DFT results

Within DFT-r2SCAN, Mn3O10S2 (#14) is found to have a largest site-resolved magnetic moment of 3.98 Bohr magnetons, a saturation magnetisation μ_0M_s of 0.00 T and a magnetic energy difference ΔE = E_other − E_FM (lowest-energy other order) of -3 meV per magnetic atom.

Within DFT-r2SCAN, LaMn4Sb12 (Im-3) is found to have an average volume per atom of 25.8 A^3/atom.

ordered K0.5Na0.5VN2 (#82) was studied in r2SCAN+rVV10, where its crystallographic density D_x equals 3.13 g cm⁻³, its energy above the convex hull of competing phases equals 40 meV per atom and its crystal binding energy relative to isolated atoms equals 4.81 eV per atom.

Within DFT-r2SCAN, Pb2Pd2Sr (#12) is found to have a magnetic moment per atom of 0.00 μB/atom.

Within r2SCANh, TiMgN2 (#166) is found to have a computed direct gap E_g^dir of 2.40 eV, a crystallographic density D_x of 4.29 g cm⁻³ and an energy above the convex hull of competing phases of -134 meV per atom.

Within DFT-r2SCAN, BaRb4S3 (#44) is found to have an average volume per atom of 42.2 A^3/atom.

Within r2SCAN+U, CrVMoO7 (R3) is found to have a crystallographic density D_x of 3.05 g cm⁻³ and an energy above the convex hull of competing phases of 10 meV per atom.

Within DFT-PBE, CaKBr3 (#63) is found to have a magnetic moment per atom of 0.00 μB/atom.

Ca(BH4)2 (C2) was studied in DFT-r2SCAN, where its heat of formation equals -0.38 eV per atom.

Within DFT-PBE, MoFeMnO6 (#24) is found to have a magnetic moment per atom of 0.00 μB/atom.

VOF3 (Pmm2) was studied in r2SCAN+D4, where its average volume per atom equals 19.8 A^3/atom. Measurements on VOF3 (P21/c) find a volume of 13.02 Å³/atom (183 K, diffraction).

beta-SbO2 (C2/c) was studied in diffusion Monte Carlo on cohesion (with LDA's fixed nodes), where its atomisation energy per atom calculated with diffusion QMC equals 4.28 eV per atom. In experiments on SbO2 (phase not stated), the cohesive energy is 4.1853 eV per atom (0 K).

GaSbTe3 (#160) was studied in PBE+D3, where its crystallographic density D_x equals 6.67 g cm⁻³ and its DOS at E_F equals 0.28 per eV per atom.

tetragonal YOF was studied in r2SCAN0, where its computed direct gap E_g^dir equals 7.98 eV, its crystallographic density D_x equals 5.20 g cm⁻³ and its energy above the convex hull of competing phases equals 19 meV per atom. In the lab, YOF (R-3m) shows a band gap of 7.2 eV (powder). In the lab, YOF (phase not stated) shows a density of 5.18 g/cm³.

Within PBE0, Zr3Sm2Sr2F22 (#12) (remark: 4f moments left out) is found to have a magnetic moment per atom of 0.00 μB/atom.

Within rev-vdW-DF2, AsNS2F6 (C2/m) is found to have an average volume per atom of 16.0 A^3/atom.